Computed values

In experiments on CaHCl (P4/nmm), the formation enthalpy is -504.2 kJ/mol, or -1.742 eV per atom (at 298 K).
Q: What does DFT-r2SCAN give for PbFCl-type CaHCl (#129)?
A: The formation energy is -1.7 eV per atom.